Simulation summary

With r2SCAN meta-GGA, we obtain for tetragonal Au1 In1 Sn1 (P4/nmm) a calculated bandgap energy of 0.00 eV.

With HSE06 hybrid DFT, we obtain for cubic trimanganese silicide (Mn3Si) (Pm-3m) (on the lattice of Mn3Ge) a calculated bandgap energy of 0.00 eV. Experiment gives unstrained Mn3Si (Fm-3m) a band gap of 0 eV (metallic, no gap).

With DFT-LDA, we obtain for trigonal F6 Li1 Ru1 (P312) a calculated bandgap energy of 0.79 eV.

Calculations on orthorhombic Al1 As3 Ga2 In1 Sb1 (Amm2) with OFR2 yield a calculated bandgap energy of 0.00 eV.

Calculations on monoclinic Al3 As2 In1 Sb2 (Cm) (+1.6% biaxial strain in the (010) plane) with DFT (PBEsol) yield a calculated bandgap energy of 0.00 eV.

With MS1, we obtain for MgZnS2 (I-42d) (+1% uniaxial strain along [110]) a calculated bandgap energy of 3.43 eV.

With LC-ωPBE, we obtain for rhombohedral gallium(II) sulfide (GaS) (R-3m) a calculated bandgap energy of 6.99 eV. As measured, GaS (3-layer polytype, R-3m) has a band gap of 2.55 eV (film, room-temperature photoluminescence).

Calculations on cubic Ag3 Ir1 (Pm-3m) with MS2 yield a calculated bandgap energy of 0.00 eV.

With HISS, we obtain for tetragonal Co1 Ge1 Mg1 (P4/nmm) (-0.75% biaxial strain in the (001) plane) a calculated bandgap energy of 0.00 eV.

With DD-RSH-CAM+SOC, we obtain for trigonal Ag3 Fr1 S2 (P-3m1) a calculated bandgap energy of 3.89 eV.

Calculations on trigonal Pt1 S3 Te1 V1 (P3m1) (on the lattice of SnPtS3Te) with HISS yield a calculated bandgap energy of 0.00 eV.

Calculations on rhombohedral fluorine (F) (R-3m) (at 2 GPa) with r²SCAN+D3(BJ) (remark: doubtful: two programs disagree under rVV10) yield a calculated bandgap energy of 3.17 eV.

Calculations on rhombohedral Au1 Ba2 F1 O2 (R-3m) with GW (G₀W₀@r²SCAN) yield a calculated bandgap energy of 3.58 eV.

With DFT (PBEsol), we obtain for Ti3AgN2 (P63/mmc) a calculated bandgap energy of 0.00 eV.

Calculations on Sr2AlNbO6 (I4/m) with MS1 (remark: doubtful) yield a calculated bandgap energy of 3.39 eV.

With DSH, we obtain for monoclinic Cd1 Hg1 Mg1 Te4 Zn1 (Pm) a calculated bandgap energy of 1.86 eV.

With PBEsol0, we obtain for trigonal Ge2 S4 Se6 Sn3 (P3m1) a calculated bandgap energy of 1.18 eV.

With HSE06 hybrid DFT, we obtain for tetragonal Ba1 Ir2 Si2 (I4/mmm) (on the lattice of BaCo2Si2) a calculated bandgap energy of 0.00 eV.

With vdW-DF-C09, we obtain for tetragonal Ba1 F1 Mg1 Sb1 (P4/nmm) a calculated bandgap energy of 1.35 eV.

Calculations on Mo2SSe2Te (Pm) (-2% biaxial strain in the (001) plane) with MVS yield a calculated bandgap energy of 1.08 eV.

With HSE06 hybrid DFT, we obtain for monoclinic Cd1 Cu2 Ge1 S1 Se3 (Cm) (at 3 GPa) a calculated bandgap energy of 1.20 eV.

With DFT (PBEsol), we obtain for monoclinic Mg1 Se2 Te1 Zn2 (Cm) a calculated bandgap energy of 0.38 eV.

Calculations on WRu2VC4 (Pmm2) with r²SCAN-L yield a calculated bandgap energy of 0.00 eV.

With SCAN+rVV10, we obtain for CuPt-ordered In0.5Al0.5P (R3m) (-3% biaxial strain in the (0001) plane) a calculated bandgap energy of 1.21 eV. In experiments on In0.5Al0.5P (alloy, F-43m), the smallest direct gap is 2.61 eV (film, 6e+17 carriers per cm³, p-type cladding layer in laser structure, photoreflectance).